formula	space group	system	functional	mean atomic volume [Å3/atom]	measured
Ta2Mo2CN3	P4/mmm	at 8 GPa	LAK	10.5	-
CoGa2Pd4	Pnma	-	PBE	14.5	-
face-centered cubic elemental rhodium	-	-	PBEsol	13.5	volume = 13.75 Å³/atom (diffraction)
Mo7Nb	C2/m	-	MACE-MPA-0 (machine-learned potential)	16.0	-